First-principles data

Cu2Sc2STe3 in C2 by HSE => computed smallest direct gap 1.090 eV
rhombohedral GePt2SiTi2 in R3m, No. 160 by evGW0@r2SCAN => computed smallest direct gap 1.958 eV
RbGaIn2Cl6 in R3, on the lattice of RbScIn2Cl6 by HSE => computed smallest direct gap 4.095 eV
orthorhombic K2NbO6Ta in Imm2, No. 44, +2% biaxial strain in the (010) plane, other dimensions held by rev-vdW-DF2 => computed smallest direct gap 2.377 eV
hexagonal Al2C in P6_3/mmc, No. 194 by HSE => computed smallest direct gap 1.163 eV
9R-BaO3Si, -4.5% uniaxial strain along [1-100], other dimensions held by M05-2X => computed smallest direct gap 9.860 eV
tetragonal ClSbSr4Te2 in I4/mmm, No. 139, +2.4% biaxial strain in the (100) plane by DFT-LDA => computed smallest direct gap 1.167 eV
orthorhombic CdSSeZn in Pmm2, No. 25, +2.4% biaxial strain in the (001) plane by rSCAN => computed smallest direct gap 1.437 eV; vs expt.: Cd0.5Zn0.5S0.5Se0.5 (wurtzite, P63mc): band gap = 2.45 eV (film, 300 K, optical transmission)